compound & symmetry & system & experiment & functional & remark & result \\
\hline
Be$_3$Al$_2$Si$_6$O$_{18}$ beryl & - & - & bulk modulus = 181.09 GPa (beryl, single crystal, 298 K, adiabatic, sample of density 2.698 g/cm3, Hill average from single-crystal elastic constants, ultrasonic pulse) & HSEsol & - & incompressibility 191 GPa \\
zinc selenite & Pbca, No. 61 & - & a = 6.225, b = 11.976, c = 7.188 Å (diffraction, on the paper's own axes) & PBE0 & - & unit-cell parameter a 6.268 Å; cell length b 11.927 Å; unit-cell edge length c 7.431 Å \\
Bi$_3$(TeO$_6$)(BO$_3$) & P6$_3$, No. 173 & - & volume = 13.97 Å³/atom (293 K, diffraction) & r2SCAN0 & - & volume per atom 13.9 Å³ per atom \\
aluminum antimonide & - & - & bulk modulus = 58.2 GPa (zincblende) & PBEsol & - & incompressibility 54 GPa \\
half-Heusler titanium nickel tin & F-43m, No. 216 & - & - & OFR2 & - & C33 250 GPa; C44 72.7 GPa; C66 72.7 GPa \\
Y$_3$Ga$_5$O$_{12}$ garnet & - & - & static permittivity = 11.56 (ceramic, microwave frequency) & HSE06 & - & low-frequency dielectric constant 12.6 \\
CsCl-type cesium auride & - & - & a = 4.258 Å (293 K, diffraction) & AM05 & - & unit-cell parameter a 4.272 Å \\
C15 HoIr$_2$ & - & - & volume = 17.60 Å³/atom (diffraction) & r2SCANh & - & volume per atom 17.5 Å³ per atom \\
K$_3$Ta$_2$AsS$_{11}$ & Cc, No. 9 & single point on the r2SCAN geometry & optical gap = 2.21 eV (powder, electronic absorption spectroscopy) & DD-r2SCANH with spin-orbit coupling & - & calculated band gap 3.36 eV \\
Tl$_3$CuNb$_2$Se$_{12}$ & P2$_1$/c, No. 14 & geometry from r2SCAN plus rVV10 nonlocal correlation & - & B3LYP & it relaxed far from the starting structure & calculated direct gap E$_g$^dir 2.10 eV \\
Al2W3O12 & Pbcn & - & - & r2SCAN, harmonic & - & highest vibrational frequency at Γ including longitudinal-transverse optical splitting 1059 cm-1 \\
α-titanium(III) oxide & - & - & a = 5.16, c = 13.57 Å & rev-vdW-DF2 & - & unit-cell parameter a 5.080 Å; unit-cell edge length c 13.894 Å \\
brucite magnesium hydroxide & - & - & C33 = 46.3 GPa (brucite, trigonal, single crystal, 300 K, Brillouin scattering), C44 = 21.7 GPa (brucite, trigonal, single crystal, 300 K, Brillouin scattering) & r2SCAN+rVV10 & - & C33 79.5 GPa; C44 31.8 GPa; C66 63.4 GPa \\
tetragonal tungsten disilicide & - & - & volume = 13.48 Å³/atom (diffraction) & LDA & - & volume per atom 13.1 Å³ per atom \\
CaB3O3(OH)5·4H2O & P21/c & - & - & vdW-DF-cx & it relaxed far from the starting structure & unit-cell parameter a 8.208 Å; cell length b 11.526 Å; unit-cell edge length c 10.909 Å; interaxial angle β 113.16 degrees \\
tetragonal zinc phosphide & - & - & band gap = 1.51 eV (300 K) & HSEsol & - & calculated band gap 1.09 eV \\
K$_3$Cr$_2$P$_3$S$_{12}$ & P2$_1$/c, No. 14 & - & - & revPBE+D3 & it relaxed far from the starting structure; in its own antiferromagnetic order & net magnetic moment μ 0.00 μB/atom \\
CeRh$_3$ & Pm-3m, No. 221 & - & - & BEEF-vdW & - & net magnetic moment μ 0.00 μB/atom \\
lithium oxide & Fm-3m, No. 225 & - & volume = 8.23 Å³/atom (diffraction) & PBE+D3 & - & volume per atom 7.7 Å³ per atom \\
monoclinic bismuth manganite & C2/c, No. 15 & - & - & RPBE & - & volume per atom 13.0 Å³ per atom \\
C15 TaCo$_2$ & Fd-3m, No. 227 & - & volume = 12.59 Å³/atom (diffraction) & vdW-DF-cx & - & volume per atom 12.3 Å³ per atom \\
vacancy-ordered double perovskite Cs2TeBr6 & Fm-3m & - & optical gap = 2.68 eV (powder, UV-visible absorption) & B3LYP & - & calculated band gap 3.24 eV \\
antifluorite magnesium germanide & Fm-3m, No. 225 & - & - & BLYP & - & volume per atom 22.6 Å³ per atom \\
LaTe3 & Cmcm & - & Debye temperature = 180.4 K (single crystal, calorimetric, relaxation calorimetry) & revTPSS & - & speed of sound for longitudinal waves 3.04 km s⁻¹; transverse sound speed c$_T$ 1.80 km s⁻¹; Debye temp. 177 K \\